First-principles data

Q: What does GGA-PBE give for a 2D sheet of GeS (remark: doubtful: it relaxed to a cell whose proportions differ from the given one's by over 8%)?
A: The calculated direct band gap is 1.880 eV.

Task: estimate the GGA-PBE result for cubic BaZrO3 (Pm-3m, #221).
Answer: formation energy per atom -3.3 eV atom⁻¹
When BaZrO3 (Pm-3m) is measured, the formation enthalpy is -1780 kJ/mol (298 K, Barin's thermochemical tables).

Task: estimate the GGA-PBE result for trigonal CuInSn (P3m1, #156).
Answer: density of states within about 0.2 eV of the Fermi energy 0.344 states/eV per atom and average Fermi velocity 10.60 10⁵ m/s

Task: estimate the GGA-PBEsol result for trigonal Al2Cu (P-3m1, #164) (biaxially strained by +1.5% in the (11-20) plane).
Answer: cell volume per atom 15 A^3/atom
Measurements on unstrained Al2Cu (I4/mcm) find a volume of 14.96 Å³/atom (diffraction).

Task: estimate the DFT-LDA result for trigonal InScO3 (P3m1, #156) (biaxially strained by -1.2% in the (11-20) plane).
Answer: calculated direct band gap 2.176 eV

Q: What does SevenNet-l3i5 (machine-learned potential) give for tetragonal Y2AsPS8 (I-4m2, #119)?
A: The incompressibility is 35 GPa.

Task: estimate the PET-MAD-S 1.6 (machine-learned potential) result for rhombohedral CuPb4Se4S4 (R3m, #160) (remark: without LO-TO splitting).
Answer: maximum zone-center phonon frequency (no LO-TO splitting) 290 1/cm

Q: What does r²SCAN give for Pb4SSeTe2 (Pmm2)?
A: The cell volume per atom is 32 A^3/atom.

Task: estimate the PET-OMat-S (machine-learned potential) result for cubic RbOs2S6 (Fd-3m, #227).
Answer: lowest optical-branch frequency at the BZ center (negative for an imaginary mode) -125.7 1/cm

Task: estimate the GGA-PBEsol result for a 2D sheet of Sn2GeMgO4 (uniaxially strained by +0.8% along a shortest lattice vector) (remark: doubtful).
Answer: conduction band minimum below the vacuum level 2.1 eV

Task: estimate the GGA-PBEsol result for orthorhombic RuCo3Si8 (Cmmm, #65) (remark: doubtful: it includes the strain energy of another functional's geometry).
Answer: formation energy per atom -0.5 eV atom⁻¹

Task: estimate the DFT-LDA result for tetragonal Fe2Co2Pd (I4mm, #107) (biaxially strained by +0.75% in the (100) plane).
Answer: density of states within about 0.2 eV of the Fermi energy 0.840 states/eV per atom, spin polarisation of the electronic states near the Fermi level -32.27 %, maximum site-projected spin moment 2.635 μ_B, energy difference ΔE with respect to the unstrained lattice 1.245 meV per atom and avg. in-plane stress (+ = tension) 2.441 GPa